Relaxed structures from a DFT study of Gd on Si's site in HfSiO4 (I41/amd)

They can include metastable forms and reference structures, such as a clean host or a free molecule. Learned potentials proposed many of the starting structures, and made any amorphous part.

A periodic cell (GdHf16O64Si15, atomic moments summing to 0.9 μB), relaxed in HSE06 with forces of up to 0.14 eV/Å left:
96
Lattice="6.5812 -6.5812 5.9708 6.5812 6.5812 5.9708 -6.5812 -6.5812 5.9708" pbc="T T T"
O 1.236 -1.652 2.649
O -1.188 -1.465 2.649
Si 0.029 -1.62 3.724
Hf 3.175 1.645 3.747
O 3.292 -0.434 4.138
O 3.329 -2.866 4.153
O -0.016 -2.855 4.779
O 0.041 -0.433 4.843
Hf -0.011 -4.936 5.201
Si 3.309 -1.643 5.217
O 4.534 -4.954 5.644
O -4.45 -4.901 5.568
O -2.071 -4.936 5.645
O 2.073 -4.942 5.651
O 2.154 1.65 5.728
O 4.538 1.643 5.655
O 2.099 -1.672 6.298
O 4.515 -1.616 6.303
Hf 6.605 -1.678 6.639
Hf 6.619 4.926 6.601
Si -3.308 -4.934 6.713
Si 3.3 -4.93 6.683
Hf 0.004 -1.656 6.686
O 6.774 -6.282 6.806
Si 3.373 1.649 6.768
O 6.634 -3.642 6.873
O -0.053 -6.145 7.088
O -0.049 -3.732 7.083
O 6.598 0.431 7.129
O 6.593 2.847 7.128
O -3.346 -6.157 7.774
O 3.424 -6.107 7.815
O -3.343 -3.725 7.79
O 3.386 -3.746 7.803
O 3.356 0.432 7.832
O 3.367 2.871 7.827
Hf -3.296 -8.216 8.199
Hf 3.311 -8.233 8.205
Gd 6.042 -5.046 8.242
Si -0.144 -4.937 8.163
Hf 3.306 -1.628 8.202
Si 6.606 1.639 8.21
O -1.21 -8.179 8.568
O 1.235 -8.136 8.574
O 5.371 -1.762 8.644
O -1.22 -1.719 8.557
O 1.227 -1.746 8.557
O 7.802 -1.663 8.61
O 1.075 -4.941 9.237
O -1.318 -4.939 9.261
O 5.391 1.643 9.294
O 7.803 1.652 9.308
O 7.74 -4.937 9.495
Si 0.009 -8.176 9.637
Si 0.003 -1.711 9.619
Hf 3.026 -4.92 9.661
Si 6.605 -1.67 9.701
Hf 9.883 1.641 9.711
Hf 3.329 1.653 9.727
O 3.337 -9.402 10.09
O 3.215 -6.979 10.101
O 4.995 -4.852 10.087
O 3.195 -2.864 10.089
O 9.866 -2.862 10.119
O 3.312 -0.443 10.105
O 9.901 -0.434 10.118
O 0.025 -9.414 10.648
O 0.006 -0.468 10.613
O 0.001 -6.984 10.746
O 0.005 -2.902 10.736
O 6.647 -2.838 10.837
O 6.587 -0.428 10.753
Hf 0.076 -11.52 11.132
Si 3.295 -8.192 11.177
Hf -0.062 -4.95 11.205
Si 3.296 -1.665 11.175
Si 9.892 -1.647 11.191
Hf 6.71 -4.927 11.344
O 2.123 -4.924 11.589
O 4.686 -5.046 12.045
O 4.516 -1.689 12.243
O 2.09 -8.208 12.255
O 4.504 -8.183 12.254
O 2.101 -1.693 12.26
O 11.105 -1.668 12.268
O 8.693 -1.603 12.286
Hf 6.594 -1.63 12.663
Si 3.235 -4.948 12.768
O 6.712 -6.179 13.166
O 6.687 -3.699 13.161
O 3.182 -6.162 13.825
O 3.224 -3.72 13.81
Hf 3.277 -8.247 14.172
Si 6.626 -4.939 14.206
O 5.374 -4.937 15.229
O 7.85 -4.925 15.259

A periodic cell (GdHf16O64Si15, charge -1), relaxed in HSE06 with forces of up to 0.18 eV/Å left:
96
Lattice="6.5812 -6.5812 5.9708 6.5812 6.5812 5.9708 -6.5812 -6.5812 5.9708" pbc="T T T"
O 1.216 -1.634 2.644
O -1.209 -1.513 2.646
Si 0.009 -1.621 3.722
Hf 3.148 1.646 3.75
O 3.276 -0.432 4.133
O 3.323 -2.861 4.16
O -0.023 -2.861 4.777
O 0.028 -0.448 4.849
Hf -0.028 -4.936 5.207
Si 3.302 -1.638 5.216
O -4.463 -4.931 5.557
O -2.083 -4.936 5.638
O 4.534 -4.937 5.643
O 2.066 -4.936 5.651
O 2.123 1.646 5.697
O 4.537 1.645 5.662
O 2.095 -1.682 6.3
O 4.512 -1.604 6.294
Hf 6.602 -1.648 6.611
Hf 6.603 4.936 6.608
Si -3.321 -4.935 6.707
Si 3.296 -4.935 6.68
Hf 0.003 -1.649 6.686
Si 3.335 1.646 6.747
O 6.715 -6.283 6.799
O 6.702 -3.593 6.804
O -0.053 -6.142 7.086
O -0.053 -3.73 7.086
O 6.602 0.44 7.125
O 6.602 2.85 7.125
O -3.361 -6.156 7.77
O 3.398 -6.127 7.788
O -3.36 -3.716 7.772
O 3.394 -3.742 7.787
O 3.331 0.426 7.817
O 3.332 2.866 7.817
Hf -3.315 -8.223 8.2
Hf 3.296 -8.234 8.198
Si -0.132 -4.936 8.174
Gd 6.076 -4.944 8.208
Hf 3.295 -1.636 8.198
Si 6.596 1.645 8.212
O -1.227 -8.163 8.556
O 1.225 -8.108 8.563
O 1.224 -1.765 8.562
O 5.37 -1.772 8.618
O -1.228 -1.712 8.554
O 7.796 -1.659 8.614
O -1.319 -4.936 9.262
O 1.085 -4.936 9.252
O 5.365 1.645 9.28
O 7.77 1.646 9.336
O 7.741 -4.935 9.476
Si -0.004 -8.161 9.619
Si -0.005 -1.712 9.617
Hf 3.096 -4.934 9.677
Si 6.59 -1.669 9.693
Hf 3.299 1.646 9.706
Hf 9.858 1.645 9.711
O 4.998 -4.933 9.984
O 3.317 -9.423 10.095
O 3.207 -7.012 10.079
O 3.207 -2.857 10.077
O 9.858 -2.858 10.105
O 3.314 -0.445 10.097
O 9.903 -0.429 10.129
O 0.002 -9.407 10.609
O -0.002 -0.465 10.605
O -0.008 -6.975 10.74
O -0.008 -2.898 10.739
O 6.56 -0.43 10.748
O 6.61 -2.842 10.821
Hf 0.062 -11.518 11.097
Si 3.288 -8.202 11.171
Hf -0.045 -4.937 11.203
Si 3.288 -1.668 11.171
Si 9.884 -1.652 11.187
Hf 6.587 -4.935 11.334
O 2.197 -4.935 11.592
O 2.084 -8.192 12.249
O 2.085 -1.683 12.249
O 4.499 -1.693 12.25
O 4.498 -8.177 12.25
O 4.787 -4.938 12.315
O 11.095 -1.685 12.264
O 8.678 -1.606 12.271
Hf 6.585 -1.642 12.657
Si 3.305 -4.936 12.805
O 6.769 -6.205 13.173
O 6.768 -3.667 13.172
O 3.12 -6.162 13.858
O 3.122 -3.709 13.859
Hf 3.266 -8.23 14.171
Si 6.592 -4.936 14.168
O 5.351 -4.935 15.215
O 7.819 -4.936 15.251

A periodic cell (GdHf16O64Si15, atomic moments summing to 0.9 μB), relaxed in HSE06 with forces of up to 0.20 eV/Å left:
96
Lattice="6.5812 -6.5812 5.9708 6.5812 6.5812 5.9708 -6.5812 -6.5812 5.9708" pbc="T T T"
O -1.219 -1.59 2.673
O 1.213 -1.587 2.658
Si 0.003 -1.629 3.736
Hf 3.264 1.618 3.811
O 3.33 -2.862 4.161
O 3.316 -0.446 4.166
O 0.005 -2.869 4.801
O 0.031 -0.49 4.885
Hf 0.004 -4.927 5.247
Si 3.326 -1.655 5.241
O -4.478 -5.015 5.579
O 4.506 -4.976 5.603
O -2.068 -4.937 5.668
O 2.084 -4.923 5.668
O 4.537 1.641 5.671
O 2.104 1.627 5.774
O 6.696 -3.348 6.329
O 2.117 -1.692 6.33
O 4.541 -1.583 6.316
Si -3.313 -4.962 6.718
Si 3.321 -4.968 6.723
Hf 0.01 -1.685 6.695
Hf 6.597 -1.381 6.749
Hf 6.581 5.062 6.705
Si 3.344 1.635 6.781
O 6.578 -6.086 6.926
O 0.01 -6.161 7.107
O 0.004 -3.746 7.125
O 6.579 0.567 7.184
O 6.58 2.962 7.155
O -3.299 -6.16 7.809
O 3.283 -6.175 7.8
O 3.473 -3.751 7.801
O -3.421 -3.729 7.776
O 3.386 0.408 7.844
O 3.348 2.854 7.853
Hf -3.309 -8.215 8.217
Hf 3.302 -8.224 8.221
Si -0.002 -4.963 8.208
Gd 6.493 -4.377 8.179
Hf 3.286 -1.668 8.214
Si 6.583 1.79 8.256
O 1.218 -8.165 8.583
O -1.224 -8.117 8.562
O 5.41 -1.782 8.601
O -1.213 -1.71 8.588
O 1.229 -1.718 8.593
O 7.774 -1.748 8.614
O -1.213 -4.952 9.287
O 1.207 -4.951 9.291
O 5.376 1.694 9.334
O 7.791 1.693 9.334
Si -0.013 -8.173 9.623
O 5.244 -5.128 9.597
O 7.882 -5.014 9.55
Si 0.005 -1.726 9.652
Si 6.589 -1.659 9.734
Hf 3.308 1.631 9.729
Hf 9.866 1.64 9.731
Hf 3.287 -4.976 9.808
O 3.244 -9.455 10.148
O 3.25 -7.04 10.127
O 3.269 -2.881 10.12
O 9.902 -2.873 10.117
O 3.336 -0.469 10.101
O 9.843 -0.456 10.119
O -0.139 -9.621 10.354
O 0.007 -0.508 10.695
O 0.014 -7.057 10.799
O 0.001 -2.893 10.764
O 6.566 -2.903 10.76
O 6.581 -0.435 10.768
Hf 0.01 -11.645 11.05
Si 3.273 -8.234 11.215
Hf -0.008 -4.871 11.184
Si 3.291 -1.668 11.198
Si 9.874 -1.666 11.202
Hf 6.583 -5.019 11.26
O 2.04 -4.942 11.651
O 4.475 -4.944 11.765
O 4.495 -8.257 12.286
O 2.074 -8.122 12.3
O 4.507 -1.68 12.268
O 8.651 -1.691 12.267
O 2.076 -1.636 12.273
O 11.086 -1.641 12.282
Hf 6.579 -1.66 12.68
Si 3.233 -4.94 12.764
O 6.594 -6.204 13.103
O 6.576 -3.725 13.131
O 3.198 -6.163 13.831
O 3.226 -3.716 13.828
Hf 3.309 -8.241 14.187
Si 6.584 -4.976 14.156
O 5.341 -5.07 15.193
O 7.824 -5.034 15.202

A periodic cell (GdHf16O64Si15, charge +3), relaxed in DD-RSH-CAM with forces of up to 0.20 eV/Å left:
96
Lattice="6.5812 -6.5812 5.9708 6.5812 6.5812 5.9708 -6.5812 -6.5812 5.9708" pbc="T T T"
O -1.184 -1.6 2.594
O 1.193 -1.613 2.61
O 1.419 1.335 3.62
Si -0.002 -1.627 3.717
Hf 3.43 1.501 3.91
O 3.265 -2.922 4.133
O 3.365 -0.528 4.164
O -0.009 -2.862 4.772
O -0.046 -0.469 4.844
Hf 0.001 -4.924 5.233
Si 3.27 -1.729 5.226
O 4.405 -5.099 5.495
O -2.23 -4.965 5.583
O 2.029 -4.973 5.615
O 4.602 1.6 5.685
O 2.183 1.624 5.777
O -4.836 -4.951 6.125
O 2.069 -1.679 6.308
O 4.481 -1.663 6.298
Hf 6.481 -1.405 6.631
Si 3.258 -4.985 6.667
Hf 0.003 -1.648 6.7
Hf 6.587 4.778 6.727
Si -3.318 -5.035 6.755
Si 3.407 1.627 6.783
O 5.911 -4.009 6.978
O -0.026 -6.137 7.119
O -0.039 -3.726 7.102
O 6.618 0.496 7.093
O 6.612 2.842 7.114
O 3.262 -3.757 7.732
O -3.179 -6.213 7.832
O 3.268 -6.163 7.786
O 5.792 -5.179 7.839
O -3.313 -3.779 7.828
O 3.388 0.414 7.843
O 3.413 2.844 7.836
Hf -3.27 -8.274 8.196
Hf 3.285 -8.229 8.205
Si 0.004 -4.926 8.185
Gd 7.668 -3.87 8.191
Hf 3.26 -1.684 8.212
Si 6.611 1.66 8.217
O -1.192 -8.259 8.603
O 1.208 -8.232 8.621
O 7.747 -1.652 8.561
O 1.209 -1.604 8.647
O 5.375 -1.592 8.574
O -1.182 -1.601 8.658
O 5.367 -4.821 9.105
O -1.155 -4.916 9.311
O 1.219 -4.917 9.259
O 5.412 1.635 9.289
O 7.806 1.622 9.272
Hf 3.262 -4.955 9.649
Hf 3.369 1.626 9.634
Hf 9.844 1.611 9.645
Si 0 -8.228 9.688
Si 0.025 -1.59 9.744
Si 6.539 -1.601 9.697
O 3.258 -9.48 10.129
O 3.276 -7.056 10.112
O 3.292 -2.851 10.066
O 9.822 -2.9 10.094
O 9.844 -0.488 10.06
O 3.254 -0.425 10.143
O 6.676 -2.945 10.576
O -0.007 -6.988 10.748
O -0.03 -9.4 10.823
O 0.025 -2.835 10.786
O 6.566 -0.452 10.803
O 0 -0.415 10.901
Hf -0.125 -11.478 11.008
Hf 0.081 -4.895 11.132
Si 3.254 -8.268 11.201
Hf 6.734 -5.003 11.213
Si 3.295 -1.665 11.184
Si 9.857 -1.687 11.176
O 4.561 -4.942 11.492
O 2.126 -4.937 11.564
O 4.526 -1.702 12.239
O 11.086 -1.671 12.244
O 2.028 -8.312 12.286
O 4.469 -8.247 12.295
O 2.091 -1.67 12.281
O 8.665 -1.661 12.277
Si 3.374 -4.935 12.609
Hf 6.591 -1.637 12.706
O 6.642 -6.148 13.091
O 6.651 -3.721 13.051
O 3.334 -6.148 13.703
O 3.327 -3.753 13.718
Si 6.648 -4.918 14.131
Hf 3.403 -8.156 14.178
O 5.404 -4.92 15.181
O 7.811 -4.911 15.285

A periodic cell (GdHf16O64Si15, charge +2, atomic moments summing to 0.9 μB), relaxed in DD-RSH-CAM with forces of up to 0.22 eV/Å left:
96
Lattice="6.5812 -6.5812 5.9708 6.5812 6.5812 5.9708 -6.5812 -6.5812 5.9708" pbc="T T T"
O -1.19 -1.654 2.621
O 1.185 -1.615 2.622
Si -0.005 -1.656 3.735
O 1.411 1.256 3.675
Hf 3.403 1.516 3.906
O 3.261 -2.909 4.127
O 3.349 -0.526 4.147
O 0 -2.892 4.779
O -0.066 -0.506 4.875
Hf 0.015 -4.927 5.223
Si 3.237 -1.713 5.218
O 4.454 -5.041 5.558
O -2.216 -4.935 5.599
O 2.061 -4.946 5.626
O 4.586 1.605 5.687
O 2.177 1.651 5.805
O -4.8 -4.993 6.075
O 2.042 -1.689 6.311
O 4.432 -1.605 6.281
Hf 6.467 -1.545 6.507
Si 3.288 -4.963 6.691
O 6.196 -3.557 6.73
Hf -0.012 -1.647 6.742
Hf 6.582 4.775 6.73
Si -3.324 -5.023 6.759
Si 3.406 1.637 6.798
O -0.024 -6.111 7.092
O -0.032 -3.714 7.114
O 6.613 0.448 7.087
O 6.612 2.822 7.127
O -3.188 -6.211 7.823
O 3.248 -6.155 7.791
O -3.381 -3.782 7.846
O 3.314 -3.756 7.776
O 3.428 2.854 7.846
O 3.372 0.428 7.858
O 5.845 -5.656 8.091
Hf -3.28 -8.262 8.185
Hf 3.296 -8.22 8.194
Si -0.008 -4.918 8.188
Gd 7.541 -3.949 8.221
Hf 3.27 -1.669 8.216
Si 6.617 1.604 8.206
O -1.197 -8.174 8.518
O 1.223 -8.113 8.526
O 7.76 -1.704 8.566
O 5.339 -1.59 8.59
O -1.194 -1.59 8.671
O 1.197 -1.592 8.667
O 5.398 -5.133 9.201
O -1.172 -4.912 9.302
O 1.207 -4.919 9.262
O 5.419 1.613 9.295
O 7.814 1.597 9.277
Si 0.01 -8.117 9.57
Hf 3.225 -4.962 9.675
Si 6.531 -1.622 9.662
Hf 3.361 1.633 9.655
Hf 9.869 1.615 9.664
Si 0.009 -1.556 9.771
O 3.254 -9.467 10.12
O 3.288 -7.05 10.109
O 3.281 -2.859 10.075
O 9.864 -2.893 10.105
O 9.856 -0.476 10.072
O 3.245 -0.424 10.149
O 6.629 -3.004 10.507
O 0.028 -9.339 10.575
O -0.022 -6.949 10.693
O 0.011 -2.824 10.8
O 6.583 -0.484 10.788
O -0.012 -0.399 10.938
Hf -0.097 -11.327 11.076
Si 3.267 -8.261 11.196
Hf 6.735 -5.033 11.244
Hf 0.059 -4.904 11.163
Si 3.283 -1.666 11.181
Si 9.873 -1.679 11.173
O 4.542 -4.945 11.513
O 2.119 -4.94 11.575
O 4.521 -1.704 12.214
O 8.665 -1.679 12.243
O 2.048 -8.274 12.262
O 4.47 -8.265 12.304
O 2.088 -1.675 12.288
O 11.081 -1.658 12.267
Si 3.362 -4.939 12.629
Hf 6.59 -1.62 12.661
O 6.633 -6.132 13.12
O 6.646 -3.701 13.061
O 3.332 -6.149 13.719
O 3.321 -3.752 13.73
Hf 3.359 -8.175 14.176
Si 6.644 -4.892 14.161
O 5.398 -4.899 15.201
O 7.831 -4.889 15.28

A periodic cell (GdHf16O64Si15, charge +1), relaxed in DD-RSH-CAM with forces of up to 0.18 eV/Å left:
96
Lattice="6.5812 -6.5812 5.9708 6.5812 6.5812 5.9708 -6.5812 -6.5812 5.9708" pbc="T T T"
O -1.226 -1.645 2.638
O 1.193 -1.465 2.666
Hf 3.675 1.659 3.618
Si -0.033 -1.613 3.724
O 3.263 -2.807 4.116
O 3.369 -0.384 4.122
O -0.001 -2.838 4.781
O -0.04 -0.417 4.836
Hf 0.01 -4.935 5.183
Si 3.292 -1.603 5.199
O -4.503 -4.946 5.61
O -2.072 -4.934 5.645
O 2.086 -4.933 5.639
O 4.46 -4.921 5.591
O 4.441 1.661 5.585
O 1.894 1.378 5.84
O 2.082 -1.611 6.272
O 4.486 -1.623 6.284
Hf 6.561 -1.684 6.639
Hf 6.551 4.947 6.616
Si -3.299 -4.931 6.661
Si 3.31 -4.937 6.715
Hf -0.002 -1.66 6.69
Si 3.337 1.626 6.743
O 6.507 -6.238 6.881
O 6.591 -3.662 6.917
O 0.067 -6.138 7.074
O 0.067 -3.735 7.074
O 6.56 0.442 7.12
O 6.566 2.845 7.122
O -3.413 -6.091 7.813
O 3.336 -6.148 7.782
O -3.398 -3.768 7.809
O 3.338 -3.734 7.793
O 3.299 0.43 7.794
O 3.266 2.851 7.759
Si 0.191 -4.937 8.138
Hf -3.308 -8.249 8.201
Hf 3.294 -8.208 8.185
Hf 3.299 -1.675 8.192
Si 6.548 1.643 8.205
Gd 7.16 -5.009 8.34
O 1.201 -8.187 8.563
O -1.224 -8.148 8.57
O -1.219 -1.736 8.559
O 1.205 -1.691 8.563
O 5.366 -1.662 8.602
O 7.79 -1.781 8.654
O -1.017 -4.939 9.221
O 1.335 -4.939 9.251
O 7.75 1.646 9.299
O 5.339 1.65 9.28
O 5.428 -4.937 9.52
Si -0.008 -8.182 9.642
Si -0.008 -1.696 9.634
Hf 3.382 -4.938 9.705
Si 6.552 -1.674 9.699
Hf 3.26 1.641 9.688
Hf 9.836 1.654 9.742
O 3.266 -9.439 10.094
O 3.295 -7.018 10.108
O 3.293 -2.857 10.113
O 9.988 -2.871 10.076
O 9.857 -0.457 10.093
O 3.276 -0.439 10.1
O 8.3 -4.834 10.444
O -0.021 -9.401 10.675
O -0.003 -6.985 10.74
O -0.004 -2.892 10.737
O -0.026 -0.472 10.656
O 6.516 -2.853 10.825
O 6.568 -0.443 10.754
Hf -0.063 -11.514 11.173
Si 3.275 -8.231 11.177
Hf 0.071 -4.943 11.217
Si 9.879 -1.67 11.163
Si 3.275 -1.644 11.183
Hf 6.306 -4.936 11.393
O 2.026 -4.939 11.627
O 4.364 -4.923 11.72
O 8.658 -1.692 12.223
O 4.475 -8.253 12.267
O 2.078 -8.21 12.268
O 2.072 -1.658 12.266
O 11.061 -1.668 12.258
O 4.468 -1.618 12.282
Hf 6.577 -1.628 12.659
Si 3.154 -4.93 12.762
O 6.438 -6.163 13.175
O 6.509 -3.727 13.153
O 3.204 -6.14 13.813
O 3.187 -3.716 13.809
Hf 3.278 -8.192 14.169
Si 6.525 -4.939 14.232
O 7.769 -4.945 15.247
O 5.312 -4.909 15.279

A periodic cell (GdHf16O64Si15, atomic moments summing to 1 μB), relaxed in DD-RSH-CAM:
96
Lattice="6.5812 -6.5812 5.9708 6.5812 6.5812 5.9708 -6.5812 -6.5812 5.9708" pbc="T T T"
O 1.222 -1.631 2.645
O -1.197 -1.501 2.662
Si 0.024 -1.622 3.724
Hf 3.201 1.645 3.759
O 3.313 -2.853 4.145
O 3.297 -0.438 4.14
O -0.001 -2.85 4.783
O 0.039 -0.446 4.848
Hf -0.01 -4.938 5.201
Si 3.307 -1.644 5.216
O -4.454 -4.931 5.581
O -2.08 -4.937 5.642
O 2.08 -4.943 5.649
O 4.512 -4.933 5.624
O 2.161 1.649 5.739
O 4.534 1.643 5.657
O 2.108 -1.662 6.301
O 4.508 -1.621 6.3
Hf 6.607 -1.664 6.619
Hf 6.611 4.939 6.6
Si -3.307 -4.938 6.715
Si 3.303 -4.931 6.682
Hf 0.005 -1.661 6.684
O 6.67 -6.267 6.816
O 6.637 -3.622 6.844
Si 3.374 1.648 6.775
O -0.042 -6.139 7.087
O -0.037 -3.74 7.084
O 6.596 0.445 7.124
O 6.595 2.843 7.123
O -3.337 -6.149 7.783
O 3.414 -6.107 7.805
O 3.376 -3.751 7.8
O -3.335 -3.732 7.789
O 3.357 0.436 7.836
O 3.368 2.864 7.833
Hf -3.303 -8.212 8.199
Hf 3.311 -8.237 8.206
Si -0.124 -4.939 8.164
Hf 3.305 -1.63 8.204
Si 6.603 1.644 8.21
Gd 6.116 -4.972 8.27
O -1.204 -8.18 8.561
O 1.227 -8.14 8.565
O 5.375 -1.759 8.639
O -1.21 -1.707 8.555
O 1.223 -1.746 8.558
O 7.794 -1.668 8.611
O 1.087 -4.944 9.24
O -1.294 -4.939 9.262
O 5.396 1.644 9.296
O 7.795 1.65 9.309
O 7.771 -4.937 9.527
Si 0.009 -8.175 9.628
Si 0.005 -1.708 9.619
Hf 3.05 -4.929 9.655
Si 6.6 -1.668 9.698
Hf 3.326 1.647 9.733
Hf 9.881 1.642 9.715
O 3.315 -9.406 10.095
O 3.211 -6.995 10.098
O 5.001 -4.897 10.082
O 3.207 -2.869 10.095
O 9.872 -2.855 10.114
O 3.309 -0.458 10.099
O 9.894 -0.442 10.117
O 0.02 -9.401 10.639
O 0.015 -0.477 10.619
O 0.002 -6.987 10.739
O 0.002 -2.893 10.736
O 6.625 -2.838 10.828
O 6.586 -0.438 10.756
Hf 0.064 -11.52 11.131
Si 3.291 -8.199 11.175
Hf -0.058 -4.943 11.203
Si 3.291 -1.669 11.174
Si 9.888 -1.649 11.189
Hf 6.716 -4.935 11.352
O 2.14 -4.932 11.584
O 4.684 -5.012 12.049
O 4.498 -8.193 12.249
O 4.5 -1.68 12.246
O 2.097 -8.207 12.259
O 2.097 -1.675 12.257
O 11.094 -1.671 12.265
O 8.694 -1.625 12.281
Hf 6.588 -1.632 12.659
Si 3.225 -4.946 12.774
O 6.706 -6.172 13.165
O 6.685 -3.709 13.157
O 3.195 -6.157 13.824
O 3.222 -3.725 13.812
Hf 3.276 -8.25 14.171
Si 6.631 -4.939 14.207
O 5.385 -4.941 15.229
O 7.843 -4.927 15.266

A periodic cell (GdHf16O64Si15, atomic moments summing to 1 μB), relaxed in DD-RSH-CAM with forces of up to 0.13 eV/Å left:
96
Lattice="6.5812 -6.5812 5.9708 6.5812 6.5812 5.9708 -6.5812 -6.5812 5.9708" pbc="T T T"
O -1.21 -1.602 2.665
O 1.204 -1.6 2.657
Si 0 -1.632 3.733
Hf 3.275 1.62 3.826
O 3.323 -2.852 4.164
O 3.316 -0.453 4.163
O 0.003 -2.859 4.804
O 0.013 -0.488 4.87
Hf 0.003 -4.927 5.247
Si 3.32 -1.649 5.242
O -4.476 -4.992 5.587
O 4.494 -4.974 5.6
O -2.078 -4.939 5.664
O 2.089 -4.93 5.665
O 4.535 1.642 5.679
O 2.12 1.628 5.78
O 6.653 -3.362 6.339
O 2.116 -1.678 6.326
O 4.526 -1.575 6.318
Si -3.31 -4.957 6.72
Si 3.317 -4.963 6.723
Hf 0.006 -1.679 6.689
Hf 6.581 5.035 6.694
Hf 6.592 -1.399 6.755
Si 3.348 1.636 6.789
O 6.581 -6.115 6.906
O 0.008 -6.15 7.111
O 0.002 -3.752 7.123
O 6.582 0.56 7.181
O 6.582 2.94 7.156
O 3.296 -6.163 7.799
O -3.305 -6.15 7.807
O -3.407 -3.732 7.777
O 3.443 -3.747 7.792
O 3.384 0.416 7.851
O 3.344 2.848 7.859
Hf -3.315 -8.212 8.216
Hf 3.308 -8.218 8.22
Si 0 -4.958 8.21
Gd 6.543 -4.45 8.159
Hf 3.281 -1.666 8.214
Si 6.584 1.77 8.254
O 1.211 -8.169 8.582
O -1.221 -8.127 8.562
O 5.416 -1.771 8.608
O -1.204 -1.713 8.584
O 1.218 -1.723 8.587
O 7.769 -1.735 8.618
O -1.198 -4.953 9.295
O 1.199 -4.951 9.294
O 5.385 1.686 9.334
O 7.782 1.686 9.335
Si -0.014 -8.166 9.616
O 5.252 -5.053 9.603
O 7.896 -5.004 9.57
Si 0.005 -1.731 9.647
Si 6.589 -1.66 9.734
Hf 3.307 1.635 9.73
Hf 9.863 1.638 9.731
Hf 3.295 -4.967 9.814
O 3.253 -9.44 10.145
O 3.262 -7.04 10.128
O 3.266 -2.868 10.122
O 9.9 -2.863 10.119
O 3.321 -0.47 10.105
O 9.853 -0.463 10.118
O -0.13 -9.617 10.348
O 0.005 -0.518 10.684
O 0.008 -7.075 10.8
O 0 -2.893 10.761
O 6.58 -2.875 10.785
O 6.58 -0.442 10.772
Hf 0.006 -11.651 11.043
Si 3.274 -8.228 11.215
Hf -0.002 -4.879 11.187
Si 3.288 -1.663 11.198
Si 9.875 -1.663 11.202
Hf 6.584 -5.006 11.257
O 2.047 -4.942 11.654
O 4.465 -4.949 11.766
O 4.484 -8.248 12.289
O 2.077 -8.134 12.295
O 4.497 -1.67 12.268
O 8.663 -1.674 12.27
O 2.083 -1.646 12.275
O 11.08 -1.649 12.28
Hf 6.58 -1.657 12.677
Si 3.234 -4.942 12.768
O 6.595 -6.195 13.093
O 6.579 -3.737 13.13
O 3.202 -6.158 13.831
O 3.233 -3.726 13.831
Hf 3.311 -8.241 14.186
Si 6.581 -4.983 14.151
O 5.351 -5.063 15.196
O 7.809 -5.034 15.203

A periodic cell (GdHf16O64Si15, charge -1), relaxed in HSE06 with forces of up to 0.21 eV/Å left:
96
Lattice="6.5812 -6.5812 5.9708 6.5812 6.5812 5.9708 -6.5812 -6.5812 5.9708" pbc="T T T"
O 1.209 -1.597 2.644
O -1.215 -1.548 2.649
Si 0.001 -1.622 3.721
Hf 3.234 1.646 3.803
O 3.308 -0.435 4.141
O 3.303 -2.857 4.152
O -0.014 -2.858 4.78
O 0.012 -0.442 4.844
Hf -0.02 -4.936 5.21
Si 3.296 -1.641 5.218
O -4.481 -4.937 5.581
O -2.087 -4.936 5.643
O 2.062 -4.936 5.647
O 4.504 -4.934 5.614
O 4.538 1.645 5.664
O 2.12 1.646 5.763
O 2.087 -1.66 6.296
O 4.504 -1.608 6.295
Hf 6.591 -1.634 6.601
Hf 6.591 4.925 6.601
Si -3.32 -4.936 6.716
Si 3.296 -4.936 6.692
Hf -0.002 -1.654 6.683
O 6.636 -6.294 6.761
O 6.64 -3.577 6.761
Si 3.35 1.645 6.775
O -0.04 -6.139 7.087
O -0.04 -3.732 7.087
O 6.592 0.44 7.132
O 6.592 2.851 7.132
O -3.351 -6.155 7.779
O 3.36 -6.136 7.787
O -3.351 -3.716 7.779
O 3.359 -3.736 7.787
O 3.359 0.425 7.839
O 3.359 2.865 7.839
Hf -3.316 -8.215 8.202
Hf 3.299 -8.225 8.201
Si -0.084 -4.936 8.177
Gd 6.305 -4.935 8.231
Hf 3.299 -1.646 8.202
Si 6.583 1.646 8.215
O -1.228 -8.147 8.55
O 1.221 -8.11 8.556
O 1.222 -1.762 8.555
O -1.228 -1.725 8.55
O 5.367 -1.744 8.619
O 7.791 -1.694 8.616
O -1.271 -4.935 9.269
O 1.129 -4.935 9.251
O 5.367 1.646 9.296
O 7.767 1.646 9.328
Si -0.005 -8.157 9.609
O 7.851 -4.937 9.564
Si -0.004 -1.715 9.609
Hf 3.157 -4.936 9.707
Si 6.583 -1.669 9.692
Hf 3.299 1.646 9.725
Hf 9.848 1.646 9.715
O 5.079 -4.935 9.866
O 3.298 -9.423 10.105
O 3.227 -7.006 10.098
O 3.228 -2.865 10.098
O 9.89 -2.855 10.111
O 3.299 -0.449 10.105
O 9.885 -0.433 10.123
O -0.001 -9.409 10.583
O 0.002 -0.463 10.583
O -0.008 -6.976 10.737
O -0.008 -2.896 10.737
O 6.593 -2.849 10.814
O 6.568 -0.433 10.751
Hf 0.027 -11.517 11.095
Si 3.286 -8.206 11.18
Hf -0.015 -4.936 11.196
Si 3.286 -1.665 11.18
Si 9.877 -1.649 11.189
Hf 6.579 -4.936 11.339
O 2.12 -4.936 11.605
O 4.664 -4.937 12.126
O 2.08 -8.184 12.254
O 4.496 -8.193 12.256
O 2.08 -1.686 12.254
O 4.496 -1.678 12.257
O 11.085 -1.683 12.266
O 8.668 -1.63 12.267
Hf 6.579 -1.636 12.653
Si 3.256 -4.936 12.791
O 6.696 -6.191 13.165
O 6.696 -3.681 13.165
O 3.129 -6.162 13.848
O 3.131 -3.709 13.848
Hf 3.266 -8.238 14.172
Si 6.593 -4.936 14.182
O 5.346 -4.936 15.216
O 7.82 -4.935 15.246
